First-principles data

* InGaS3 (space group #36): r²SCAN+rVV10 volume 22.3 Å³/atom
* LaIr2B2C (space group #139): r2SCAN volume 13.1 Å³/atom
* MnSb2O6 (space group #150): r²SCAN+U volume 11.9 Å³/atom [expt.: volume = 11.75 Å³/atom (diffraction)]
* Tl6TeO6 (space group #148): r2SCAN volume 19.5 Å³/atom [expt.: volume = 19.02 Å³/atom (diffraction)]
* Pd6Al5 (space group #71): r2SCAN volume 14.8 Å³/atom
* MnCu47Sn16 (space group #8): r2SCAN volume 14.1 Å³/atom
* monoclinic InVO4 (space group C2/m): r2SCAN volume 13.8 Å³/atom [expt.: InVO4 (Cmcm): volume = 13.53 Å³/atom (diffraction)]
* AcNbO4 (space group #88): r2SCAN volume 15.3 Å³/atom
* Zr36Pb12O11N (space group #10), spin polarisation off: r2SCAN volume 18.7 Å³/atom
* V5SiC2 (space group #140): LDA volume 10.2 Å³/atom
* ScCrTeO6 (space group #163): HSE06 volume 11.1 Å³/atom
* Ba4O3 (space group #166): r²SCAN+rVV10 volume 25.8 Å³/atom
* Li4Co3Mn(PO4)4 (space group #6): r²SCAN+U volume 10.3 Å³/atom
* Ba3MgIr2O9 (space group P63/mmc): r2SCAN volume 13.7 Å³/atom
* Ni2Zn13 (space group P-1): r2SCAN volume 13.8 Å³/atom
* double perovskite Ca2FeMoO6: r²SCAN+U volume 11.5 Å³/atom [expt.: volume = 11.52 Å³/atom (diffraction)]
* Ba2BiGa11O20 (space group #8): r2SCAN volume 13.2 Å³/atom
* HfSn2 (space group #180): r2SCAN volume 22.2 Å³/atom
* Mg2CdS3 (space group #43): r²SCAN+rVV10 volume 23.2 Å³/atom
* NaCuS2 (space group #14): r²SCAN+rVV10 volume 19.6 Å³/atom
* Be3As2 (space group #137), spin polarisation off: r²SCAN+rVV10 volume 14.7 Å³/atom
* LiN3 (space group #12): r²SCAN+rVV10 volume 10.4 Å³/atom
* Na2ZnGe2S6 (space group #9): r2SCAN volume 23.3 Å³/atom [expt.: volume = 22.68 Å³/atom (293 K, diffraction)]
* TiNb4In (space group #65): PBEsol volume 17.7 Å³/atom
* CuBe (space group #221): r²SCAN+rVV10 volume 9.5 Å³/atom [expt.: volume = 9.82 Å³/atom (diffraction)]
* CaRhO3 (space group Cmcm): PBEsol volume 10.9 Å³/atom
* CaCu5In (space group #62): r2SCAN volume 15.4 Å³/atom
* AuBiAs (space group #198): r2SCAN volume 24.1 Å³/atom
* Pb7CdSn24Te32 (space group #160): HSEsol volume 31.5 Å³/atom
* YMgIr (space group #62): r2SCAN volume 20.4 Å³/atom
* Y4GaSe3 (space group #166), spin polarisation off: r2SCAN volume 24.4 Å³/atom
* Cr3Si4 (space group #139): r2SCAN volume 11.6 Å³/atom